DFT results

Within PBE, Al3NPAs(11-20) surface (space group P3m1, #156) (7.3 Å film) is found to have a conduction band minimum below the vacuum level of 4.0 eV.
rutile GeO2(001) surface (7.2 Å film) was studied in revTPSS, where its conduction band minimum below the vacuum level equals 6.1 eV.
A 2D sheet of InSe (space group R3m, #160) (3 layers) was studied in PBE+D3(BJ), where its conduction band minimum below the vacuum level equals 4.6 eV. Measurements on InSe (layered, R3m) find an electron affinity of 4.45 eV (few layers).
Within PBE, K2PdAs2(100) surface (space group Cmcm, #63) (13.2 Å film) is found to have a conduction band minimum below the vacuum level of 2.3 eV.
The (010) surface of SnGeSb2Te5 (space group Cm) (6.2 Å film) was studied in PBE, where its conduction band minimum below the vacuum level equals 3.7 eV.
anti-Ruddlesden–Popper Ca4As2O(100) surface (4.5 Å film) was studied in HSE06, where its conduction band minimum below the vacuum level equals 1.9 eV.
Bi2O2Se(101) surface (space group I4/mmm, #139) (3.7 Å film) was studied in PBEsol, where its conduction band minimum below the vacuum level equals 3.5 eV.
Within PBEsol, zinc-blende AlP(110) surface (space group F-43m, #216) (9.7 Å film) is found to have a conduction band minimum below the vacuum level of 4.8 eV.